Q: What does r2SCAN meta-GGA give for HfZrMnRu (P4mm)?
A: The EFG tensor eigenvalue Vzz for Hf is -0.32 ×10²¹ V/m², the electric field gradient asymmetry η at the hafnium nucleus is 0.00, the magnitude of the Hf quadrupole coupling constant is 26.0 MHz, the frequency of the uppermost Hf NQR line is 5.58 MHz, the EFG tensor eigenvalue Vzz for Zr is -1.10 ×10²¹ V/m² and the electric field gradient asymmetry η at the zirconium nucleus is 0.00.

Q: What does r²SCAN+rVV10 give for monoclinic NbK2Br4F2 (No. 12)?
A: The mh* (2° from c*) is 11 m0 and the hole effective mass along the b axis is 11 m0.

Q: What does r2SCAN meta-GGA give for tetragonal AlPt4Eu2Si3 (No. 115)?
A: The net magnetization is 0.00 μB per atom.

Task: estimate the r²SCAN+U result for NiTiF6 (R-3).
Answer: incompressibility 23 GPa

Q: What does r2SCAN meta-GGA give for Cu2SbTe (P-6m2)?
A: The occupation n_5s per Te atom is 1.9, the band center ε_5s − EF of occupied Te states is -11.98 eV, the occupation n_5p per Te atom is 4.4 and the band center ε_5p − EF of occupied Te states is -3.91 eV.

Task: estimate the r2SCAN meta-GGA result for tetragonal Ni2MgY2 (No. 127).
Answer: E_form -0.32 eV/atom

Task: estimate the r2SCAN meta-GGA result for hexagonal ordered Hf0.5Ti0.5Sb0.5P0.5 (No. 187).
Answer: shortest Ti–P bond length 2.47 angstrom, shortest Hf–P bond length 2.56 angstrom, shortest Ti–Sb bond length 2.83 angstrom and shortest Hf–Sb bond length 2.91 angstrom

Task: estimate the r²SCAN+rVV10 result for trigonal InSrRbCl6 (No. 163).
Answer: average atomic basin volume of rubidium from Bader analysis 28.9 Å3, average atomic basin volume of strontium from Bader analysis 19.2 Å3, average atomic basin volume of indium from Bader analysis 13.6 Å3 and average atomic basin volume of chlorine from Bader analysis 36.3 Å3

Q: What does r²SCAN+rVV10 give for orthorhombic La4PTe3 (No. 65)?
A: The theoretical band gap is 0.00 eV.

Task: estimate the r2SCAN meta-GGA result for tetragonal In2Ca5Ge (No. 140).
Answer: atomic volume 31.0 Å³ per atom

Q: What does r2SCAN meta-GGA give for hexagonal ZnCuSc (No. 187)?
A: The magnitude of the Cu quadrupole coupling constant is 35.5 MHz, the frequency of the uppermost Cu NQR line is 17.7 MHz, the EFG tensor eigenvalue Vzz for Zn is 9.98 ×10²¹ V/m², the electric field gradient asymmetry η at the zinc nucleus is 0.00, the magnitude of the Zn quadrupole coupling constant is 29.5 MHz and the frequency of the uppermost Zn NQR line is 8.84 MHz.

Q: What does r2SCAN meta-GGA give for orthorhombic Rh2Sc3Y (No. 26)?
A: The rigidity modulus is 14.7 GPa, the elastic modulus (E) is 41.8 GPa, the Poisson ratio is 0.42, the volumetric mass density is 5.66 g/cc, the bulk modulus (K) is 85.2 GPa and the universal anisotropy index A^U is 0.62.

Q: What does r²SCAN+rVV10 give for monoclinic C2H10O3S (No. 14)?
A: The DOS effective mass md* of the conduction band is 2.4 m0, the CB effective density of states at room temperature is 9.2e+19 cm^-3, the E_CB2 − E_CB1 is 0.00 eV, the valence-band hole effective mass is 6.9 m0, the m*_DOS,h is 7.1 m0 and the valence band effective density of states Nv at room temperature is 4.7e+20 cm^-3.

Task: estimate the r2SCAN meta-GGA result for Ni6Pt5Cu (Immm).
Answer: worst-axis resistivity scaling figure of merit ρ0 × λ 9.41 ×10⁻¹⁶ Ω m² and transport spin polarisation 48 %

Task: estimate the r²SCAN+rVV10 result for triclinic C9H7N5 (No. 2).
Answer: atomic volume 9.8 Å³ per atom
In the lab, it shows a volume of 10.68 Å³/atom (293 K, diffraction).

Task: estimate the r2SCAN meta-GGA result for orthorhombic InZr3Hf2 (No. 26).
Answer: atomic volume 22.7 Å³ per atom

Task: estimate the r²SCAN+U result for monoclinic UPbK2Br8 (No. 10).
Answer: average Bader charge of K 0.86 e, average Bader charge of Pb 1.24 e, average Bader charge of U 2.28 e and average Bader charge of Br -0.65 e

Q: What does r²SCAN + spin-orbit coupling give for triclinic Ba3Al2P4O16 (No. 2)?
A: The hole-band spin splitting is 0.00 meV, the k-linear spin-splitting coefficient of the valence band is 0.00 eV Å, the spin-splitting energy ΔE (CB) is 0.00 meV and the spin-splitting strength α in the conduction band is 0.00 eV Å.

Task: estimate the r2SCAN meta-GGA result for Mg14HfBi (P-6m2).
Answer: Hf 5d PDOS at EF (states/eV/Hf atom) 1.86, Bi 6s PDOS at EF (states/eV/Bi atom) 0.017 and Bi 6p PDOS at EF (states/eV/Bi atom) 0.45

Task: estimate the r2SCAN meta-GGA result for tetragonal Cu2Y2Ca (No. 127).
Answer: Ca 3d PDOS at EF (states/eV/Ca atom) 0.60, Y 4d PDOS at EF (states/eV/Y atom) 1.73 and Cu 3d PDOS at EF (states/eV/Cu atom) 0.074

Q: What does r²SCAN+rVV10 give for orthorhombic C16H12N2O8Zn (No. 43)?
A: The elastic stiffness C11 is 23.1 GPa, the elastic stiffness C12 is 15.4 GPa, the elastic stiffness C13 is 10.1 GPa, the elastic stiffness C22 is 90.4 GPa, the elastic stiffness C23 is 26.9 GPa and the elastic stiffness C33 is 46.0 GPa.

Q: What does r2SCAN meta-GGA give for tetragonal ZnIr2Ge (No. 123)?
A: The colour parameter L* is 77, the CIELAB a* is 0.00, the b* coordinate in CIELAB colour space is 1 and the metric chroma C*ab is 1.

Q: What does r²SCAN+rVV10 give for monoclinic SnZn2Ba2As4 (No. 12)?
A: The shortest Zn–As bond length is 2.52 angstrom, the shortest Sn–As bond length is 3.04 angstrom and the shortest Ba–As bond length is 3.30 angstrom.

Q: What does r2SCAN meta-GGA give for Sc6AsSe3S2 (C2/m)?
A: The elastic stiffness C11 is 159 GPa, the elastic stiffness C12 is 52.0 GPa, the elastic stiffness C13 is 63.8 GPa, the elastic stiffness C22 is 159 GPa, the elastic stiffness C23 is 65.9 GPa and the elastic stiffness C33 is 149 GPa.

Q: What does r2SCAN meta-GGA give for Ca2NiB10 (Pbam)?
A: The interband imaginary permittivity ε″ at 3 eV is 8.8 and the interband imaginary permittivity ε″ at 5 eV is 5.5.

Task: estimate the r2SCAN meta-GGA result for HfZr3O8 (I-42m).
Answer: linear pressure coefficient of Eg 4.3 meV/GPa, theoretical derivative of the band gap with respect to ln V -0.80 eV and bulk modulus (K) 185 GPa

Task: estimate the r2SCAN meta-GGA result for tetragonal In2Pd9Hf (No. 123).
Answer: occupation n_5p per In atom 1.9 and band center ε_5p − EF of occupied In states -3.61 eV

Task: estimate the r2SCAN meta-GGA result for monoclinic YbP2O6 (No. 9).
Answer: average Bader charge of Yb 1.71 e, average Bader charge of P 3.87 e and average Bader charge of O -1.58 e

Q: What does r2SCAN meta-GGA give for orthorhombic AlCuFrF6 (No. 74)?
A: The hull distance is 0.0 meV/atom, the volumetric mass density is 5.42 g/cc and the ΔEf with SOC is -3.054 eV/atom.

Task: estimate the r2SCAN meta-GGA result for trigonal GaZnNaF6 (No. 163).
Answer: EFG tensor eigenvalue Vzz for F -7.64 ×10²¹ V/m² and electric field gradient asymmetry η at the fluorine nucleus 0.88

Q: What does r2SCAN meta-GGA give for monoclinic BiSr2BaO6 (No. 14)?
A: The EFG tensor eigenvalue Vzz for Ba is -14.8 ×10²¹ V/m², the electric field gradient asymmetry η at the barium nucleus is 0.52, the magnitude of the Ba quadrupole coupling constant is 84.5 MHz, the frequency of the uppermost Ba NQR line is 44.1 MHz, the EFG tensor eigenvalue Vzz for Sr is -6.44 ×10²¹ V/m² and the electric field gradient asymmetry η at the strontium nucleus is 0.94.

Q: What does r2SCAN meta-GGA give for triclinic Pt2SrO4 (No. 2)?
A: The rigidity modulus is 56.5 GPa, the elastic modulus (E) is 147 GPa, the Poisson ratio is 0.31, the volumetric mass density is 9.65 g/cc, the bulk modulus (K) is 114 GPa and the universal anisotropy index A^U is 0.91.